AlGa2AgLa (No. 119) | PBEsol+U | cell volume per atom 19.9 A^3/atom
Ba2CuS3 (Immm) | SevenNet-l3i5 (machine-learned potential) | cell volume per atom 27.5 A^3/atom
chalcopyrite CuGaSe2 (I-42d), -0.8% uniaxial strain along [100] | DFT-PBEsol | cell volume per atom 21.4 A^3/atom [experimental value: unstrained CuGaSe2 (I-42d): volume = 21.76 Å³/atom (293 K, diffraction)]
Al4Ga3Zn (No. 44) | PET-OMAD-S (machine-learned potential) | cell volume per atom 16.9 A^3/atom
Ga4Te3Se (Pm) | PET-OMAD-S+D3(BJ) (machine-learned potential) | cell volume per atom 26.7 A^3/atom
Ti4C3 (C2/m) | DFT-PBEsol | cell volume per atom 11.3 A^3/atom
Ru2HfB2 (No. 139) | r2SCAN+SOC | cell volume per atom 12.0 A^3/atom
Zn2NbMg (No. 225) | DFT-HSE06 | cell volume per atom 16.4 A^3/atom
Zn3Mg3S2Te3Se (No. 8) | GAM | cell volume per atom 28.0 A^3/atom
YAcNa2S4 (No. 10), at 6 GPa | PET-MAD-S 1.6 (machine-learned potential) | cell volume per atom 22.2 A^3/atom
K2RbF3 (No. 71) | DFT-HSE06 | cell volume per atom 21.7 A^3/atom
AlCd2NaSe4 (No. 82), at 2 GPa | MS1 | cell volume per atom 26.9 A^3/atom
Mg2ScNi3 (P4/mmm) | DFT-HSE06 | cell volume per atom 14.5 A^3/atom
cadmium selenide (No. 225) | DFT (LDA) | cell volume per atom 21.5 A^3/atom [experimental value: CdSe (P63mc): volume = 28.05 Å³/atom (diffraction)]
VHfGe (No. 129) | DFT-r2SCAN | cell volume per atom 16.4 A^3/atom
SnGeSi6 (No. 25), at 3 GPa | PET-OMAD-S (machine-learned potential) | cell volume per atom 21.1 A^3/atom